First-principles data

Ge5Si9 [R3m, No. 160], neutral V_Ge (site 2 of 5), supercell size: 42 atoms | DFT-PBEsol | mean outward shift of the defect site's first shell of neighbours: -0.602 Å | largest shift of a host atom: 2.060 Å
Mg4SnSiO8 [F-43m, No. 216] | DFT-PBEsol | mean electronic relative permittivity: 3.394 | long-wavelength refractive index (mean over directions): 1.842 | birefringence (extraordinary less ordinary index): 0.000
Hf2Ti2CN3 [R-3m, No. 166] | DFT-PBE | lattice constant a: 3.141 Å | lattice constant c: 30.56 Å | density: 9.665 g/cm³ | mean distance to the nearest neighbour: 2.200 Å | shortest distance between two atoms: 2.160 Å
HfZrSnS6, sheet | DFT-r2SCAN | electron affinity: 5.9 eV
Si5C [Imm2, No. 44] | DFT-PBEsol | volume: 16 Å³ per atom
zinc-blende Si0.5Sn0.5(110) surface, 10.7 Å thick hydrogen-passivated film | DFT-PBEsol | electron affinity: 3.6 eV
NaLiTaNbO6 [R3, No. 146] | vdW-DF-cx | hole mass (harmonic mean over directions): 2.496 m_e
BN, sheet | r2SCANh | electron affinity: 0.7 eV
Y2Lu2O3S3 [Pm, No. 6] | MACE-MPA-0 (machine-learned potential) | highest zone-centre vibration of the computed cell: 498.9 cm⁻¹ | energy of mixing from Y4O3S3 and Lu4O3S3 in the Pm structure: 15.91 meV/atom
CdO(001) surface [Fm-3m, No. 225], 21.5 Å thick layer | DFT-r2SCAN | electron affinity: 5.0 eV
ZrSSe [P3m1, No. 156], two-dimensional structure, 1-layer slab | DFT-r2SCAN | mean electron mass: 0.47 electron masses
GaAl5N6 [P31m, No. 157] | DFT-r2SCAN | energy of formation: -1.5 eV per atom
TiO, (10-11) film, about 7 Å thick, with S for the outermost O | DFT-PBEsol | density of states within about 0.2 eV of the Fermi level: 0.697 states/eV per atom
GaAlO3 [R32, No. 155], F_O (site 2 of 2), doped with 8.33% fluorine | DFT-PBEsol | theoretical widest gap near the Fermi level: 3.207 eV | theoretical gap between filled and empty levels: 0.000 eV [experimental value: GaAlO3 (alloy, R-3c): band gap = 6.45 eV (film, XPS energy-loss onset)]
ordered WSe1.75Te0.25 [P3m1, No. 156], neutral V_W (site 2 of 4), pure-element reservoirs, 36-atom supercell | MACE-MPA-0+D3(BJ) (machine-learned potential) | defect formation energy: 3.2 eV
hexagonal-diamond Ge(11-20) surface [P63/mmc, No. 194], 8.0 Å thick hydrogen-passivated film | DFT-PBEsol | surface energy relative to the bulk and H2 molecules: 0.371 J/m²